First-principles data

Crystal & Space group & System & Functional & Remark & Result & measured \\
\hline
Ga3Al3P5Sb & No. 156 & neutral Al on the Ga site (Al(Ga)) (site 2 of 3), 36-atom cell & r2SCAN meta-GGA & - & mean radial shift ⟨Δr⟩ of the defect's first neighbours (negative if inward) 0.007 Å; maximum atomic displacement in the host lattice 0.028 Å & - \\
modified-fluorite ruthenium dioxide & - & W at the Ru position (W(Ru)), 1 in 8 & SG4 & - & DOS within ~0.4 eV of EF 0.592 states/eV per atom & - \\
In2Ga4P3As3 & No. 115 & neutral P interstitial (P(i)), 24-atom cell & HSE06 hybrid DFT & - & calculated largest spacing between adjacent energy levels near the Fermi level 0.209 eV; calculated ε(lowest unoccupied) − ε(highest occupied) 0.000 eV & - \\
potassium germyl & No. 11 & - & DFT (PBEsol) & without LO-TO splitting & ω_max(Γ) 1720 cm-1 & - \\
RuPt2CuAl2 & No. 115 & neutral Al interstitial (Al(i)), 24-atom cell & r2SCAN meta-GGA & - & maximum atomic displacement in the host lattice 2.373 Å & - \\
YCd7Se8 & P4/mmm & far pair & HSE06 hybrid DFT & doubtful: it includes the strain energy of another functional's geometry & pair interaction energy E_int (negative values indicate attraction) 0.815 eV & - \\
Ga3PAsSb & No. 156 & Se at the P position (Se(P)) (site 1 of 2), 1 in 8 & r2SCAN meta-GGA & - & lattice parameter along the a axis 4.101 Å; cell length c 19.92 Å; average distance from the dopant site to its 4 nearest neighbors 2.618 Å; ΔV/V (per-atom volumes) 1.331 % & - \\
C14 TiCr2 & P63/mmc & Pt substituting for Cr (6-fold site), 1 in 24 & DFT (PBEsol) & - & DOS within ~0.4 eV of EF 0.813 states/eV per atom & - \\
ordered ZnSe0.375Te0.625 & No. 8 & neutral Te monovacancy (V(Te)) (site 5 of 5), 32-atom cell, from the pure elements & DFT (PBEsol) & - & formation energy E_f 3.09 eV & - \\
NbFe2 & No. 227 & - & PBEsol+DMFT & - & largest long-lived d-shell local moment in the paramagnetic state 0.582 Bohr magnetons; largest instantaneous d-shell magnetic moment 1.891 Bohr magnetons & - \\
PuWC2 & No. 62 & - & DFT (PBEsol) & - & lattice parameter along the a axis 5.638 Å; b lattice parameter 3.207 Å; cell length c 10.88 Å & a = 5.621, b = 3.245, c = 10.877 Å (on the paper's own axes) \\
BaAgGaGe2 & No. 119 & (100)-oriented surface, 9.2 Å film & optB86b-vdW & - & DOS within ~0.2 eV of EF 0.425 states/eV per atom & - \\
alpha-BiSeO3Cl & - & Sb at the Se position (Sb(Se)), 1 in 4 & DFT (PBEsol) & - & cell spin magnetic moment 1 Bohr magnetons; largest atomic spin magnetic moment 0.157 Bohr magnetons & - \\
Fe2Ni3Cu & No. 123 & - & DFT (PBEsol) & - & calculated E_gap 0.00 eV & - \\
Ni2CuIn & No. 119 & neutral Cu monovacancy (V(Cu)), 32-atom cell, from the pure elements & HSE06 hybrid DFT & doubtful: it includes the strain energy of another functional's geometry & formation energy E_f 0.71 eV & - \\
HfFePd6 & No. 194 & - & DFT (PBEsol) & - & DOS within ~0.4 eV of EF 0.610 states/eV per atom; spin polarization ratio near the Fermi energy -28.06 %; largest atomic spin magnetic moment 3.393 Bohr magnetons & - \\